Simulation summary

* WMoN2 [No. 156], (2+2) SL: PET-OMat-S (machine-learned potential) average volume per atom 10.2 Å³/atom
* rock salt LiBr [No. 225]: WC average volume per atom 19.9 Å³/atom; vs measured: volume = 20.81 Å³/atom (diffraction)
* W4S4Se3Te [Pm]: rev-vdW-DF2 average volume per atom 19.9 Å³/atom
* Al2AsP [No. 115], (3+3) SL: MACE-MPA-0 (machine-learned potential) average volume per atom 22.0 Å³/atom
* MoSeTe [No. 187]: MACE-MPA-0+D3(BJ) (machine-learned potential) average volume per atom 22.3 Å³/atom
* GaAlV2Sc2As2 [No. 6], (1+1) SL: PET-OMAD-S (machine-learned potential) average volume per atom 16.2 Å³/atom
* Ni2GeSi [No. 25]: DFT-PBE average volume per atom 12.6 Å³/atom
* Hf2S2SeTe [Cm]: r²SCAN+D3(BJ) average volume per atom 25.3 Å³/atom
* Al2VHfSb2 [No. 22]: DFT-PBEsol average volume per atom 18.4 Å³/atom
* defect chalcopyrite Al2HgS4: DFT-PBEsol average volume per atom 22.1 Å³/atom; vs measured: volume = 22.07 Å³/atom (diffraction)
* GaInPSb [No. 156]: DFT-PBEsol average volume per atom 27.0 Å³/atom
* TiZrSiGe [No. 6]: DFT-r2SCAN average volume per atom 16.8 Å³/atom